HSE run on As6 Ga5 In2 P1 (R3m), neutral oxygen at an interstitial site (O_i), periodic cell with 42 atoms finished: theoretical widest band gap in the vicinity of the Fermi level = 0.747 eV, theoretical HOMO-LUMO gap = 0.747 eV
GGA-PBEsol run on Na2Ca2C3O9 (Amm2), Cl substituting for O (site 3 of 4), 2.78% Cl (remark: doubtful) finished: theoretical widest band gap in the vicinity of the Fermi level = 1.787 eV [lab value: undoped Na2Ca2C3O9 (Amm2): optical gap = 6.05 eV (powder, UV cutoff edge in diffuse reflectance)]
HSE run on Cl6 Fr2 Si1 (Fm-3m) finished: theoretical widest band gap in the vicinity of the Fermi level = 4.792 eV, theoretical HOMO-LUMO gap = 4.792 eV
MN12-SX run on ordered Ga0.75Al0.25As (P3m1), neutral aluminum on the gallium site (Al_Ga) (site 3 of 6), periodic cell with 48 atoms finished: theoretical widest band gap in the vicinity of the Fermi level = 1.492 eV, theoretical HOMO-LUMO gap = 1.492 eV [lab value: Ga0.75Al0.25As (alloy, F-43m): band gap = 1.81 eV (film, 300 K, direct, reflectivity)]
r²SCAN run on Al6 As1 P5 (C222), nitrogen-for-arsenic substitution (N_As), 1 out of 6 finished: theoretical widest band gap in the vicinity of the Fermi level = 1.780 eV, theoretical HOMO-LUMO gap = 1.780 eV
HSE run on ordered CdS0.375Se0.625 (P3m1) finished: theoretical widest band gap in the vicinity of the Fermi level = 1.623 eV, theoretical HOMO-LUMO gap = 1.623 eV
EV93 run on MnPt3O8, neutral Pt vacancy in a sheet, 36-atom cell (remark: not the ground state) finished: theoretical widest band gap in the vicinity of the Fermi level = 0.792 eV, theoretical HOMO-LUMO gap = 0.137 eV
GGA-PBEsol run on stannite Cu2ZnGeS4, tin-for-copper substitution (Sn_Cu), 1 out of 10 finished: theoretical widest band gap in the vicinity of the Fermi level = 0.352 eV, theoretical HOMO-LUMO gap = 0.000 eV [lab value: undoped Cu2ZnGeS4 (stannite, I-42m): band gap = 2.25 eV (300 K, direct)]
HISS run on F4 O2 Rb2 Te1 (I4/m) finished: theoretical widest band gap in the vicinity of the Fermi level = 6.349 eV, theoretical HOMO-LUMO gap = 6.349 eV
HSE06+D3(BJ) run on In1 S2 Sb3 Te4 (P1), neutral antimony monovacancy (V_Sb) (site 2 of 3), periodic cell with 30 atoms finished: theoretical widest band gap in the vicinity of the Fermi level = 0.503 eV, theoretical HOMO-LUMO gap = 0.000 eV
TASK run on ZnSiO3 ilmenite finished: theoretical widest band gap in the vicinity of the Fermi level = 5.878 eV, theoretical HOMO-LUMO gap = 5.878 eV
r²SCAN run on Al4 As5 In3 P2 (P1), selenium-for-phosphorus substitution (Se_P) (site 2 of 2), 1 out of 4 finished: theoretical widest band gap in the vicinity of the Fermi level = 1.450 eV, theoretical HOMO-LUMO gap = 0.000 eV
LDA run on Ba3InS4Cl (I4/mcm), neutral Li interstitial, 36-atom cell (remark: doubtful: the run may have ended in a false, metastable or unconverged electronic or spin state) finished: theoretical widest band gap in the vicinity of the Fermi level = 2.099 eV, theoretical HOMO-LUMO gap = 0.000 eV
HISS run on Ba2 O6 Pd1 Zr1 (Fm-3m) finished: theoretical widest band gap in the vicinity of the Fermi level = 3.897 eV, theoretical HOMO-LUMO gap = 3.897 eV
vdW-DF-cx run on ordered Mg0.5Cd0.5S0.5Se0.5 (Pm), neutral selenium monovacancy (V_Se) (next to 3 Cd and 1 Mg), periodic cell with 32 atoms finished: theoretical widest band gap in the vicinity of the Fermi level = 1.984 eV, theoretical HOMO-LUMO gap = 1.984 eV
HSE run on I2 Mg2 Se1, sulfur-for-selenium substitution (S_Se) in a sheet, 1 out of 7 finished: theoretical widest band gap in the vicinity of the Fermi level = 3.532 eV, theoretical HOMO-LUMO gap = 3.532 eV